At the PBEsol level, In4Se3 (Pnnm) shows a ΔH_f of -0.40 eV atom⁻¹.

At the r²SCAN level, Ca2 Fe1 Nb1 O6 (No. 14) shows a ΔH_f of -2.87 eV atom⁻¹.

At the HSE06 level, Mg2OS (Pmmn) shows a ΔH_f of -2.13 eV atom⁻¹.

At the HSE06 level, monoclinic zirconium(IV) oxide shows a ΔH_f of -3.60 eV atom⁻¹. In experiments on it, the formation enthalpy is -1100.6 kJ/mol (baddeleyite).

According to HSE06, Li2BaGeS4 (I-42m) has a ΔH_f of -1.40 eV atom⁻¹.

At the r2SCAN+rVV10 level, Au1 Bi2 Ni1 (No. 164) shows a ΔH_f of -0.01 eV atom⁻¹.

At the r²SCAN level, monoclinic InVO4 (C2/m) shows a ΔH_f of -2.26 eV atom⁻¹.

According to r2SCAN+D4, Al2 Ge1 N4 Zn1 (No. 121) has a ΔH_f of -1.03 eV atom⁻¹.

At the r2SCANh level, monoclinic calcium pyroniobate shows a ΔH_f of -3.21 eV atom⁻¹. Experiment gives it a formation enthalpy of -3346 kJ/mol, or -3.153 eV/atom (298.15 K).

At the r2SCAN+rVV10 level, Ge2 Te3 (No. 2) shows a ΔH_f of -0.01 eV atom⁻¹.

At the r2SCAN+rVV10 level, Bi4 Li1 Tb2 (No. 115) shows a ΔH_f of -0.67 eV atom⁻¹.

According to HSE06+D3, cesium tetrafluoridobromate(III) (No. 71) has a ΔH_f of -1.69 eV atom⁻¹.

At the r²SCAN level, Sr1 Te2 (No. 140) shows a ΔH_f of -1.34 eV atom⁻¹.

According to r2SCAN+rVV10, TiSn2O4 (Pbam) (no spin) has a ΔH_f of -2.26 eV atom⁻¹.

According to PBE0, ilmenite-type zinc metatitanate (No. 148) has a ΔH_f of -2.55 eV atom⁻¹. In the lab, ZnTiO3 (R-3) shows a formation enthalpy of -309.1 kcal/mol (298 K).

According to r2SCAN+rVV10, Nb4 Ru1 Ta4 (No. 139) has a ΔH_f of -0.17 eV atom⁻¹.

According to r²SCAN, YZn12 (I4/mmm) has a ΔH_f of -0.21 eV atom⁻¹.

According to r²SCAN, YSnGe (Cmcm) has a ΔH_f of -0.68 eV atom⁻¹.

According to r²SCAN, defect chalcopyrite cadmium indium telluride has a ΔH_f of -0.51 eV atom⁻¹.

At the r2SCAN+rVV10 level, hexagonal BaZrSe3 (P63/mmc) shows a ΔH_f of -1.89 eV atom⁻¹.

At the HSE06 level, Hg2 S4 Si1 (No. 121) shows a ΔH_f of -0.47 eV atom⁻¹.

According to r²SCAN, L10 FeNi (P4/mmm) has a ΔH_f of -0.10 eV atom⁻¹.

According to r2SCANh, cubic double perovskite barium yttrium niobate has a ΔH_f of -3.41 eV atom⁻¹.

According to r²SCAN, ZrFe3Si2 (C2/m) (no spin) has a ΔH_f of -0.24 eV atom⁻¹.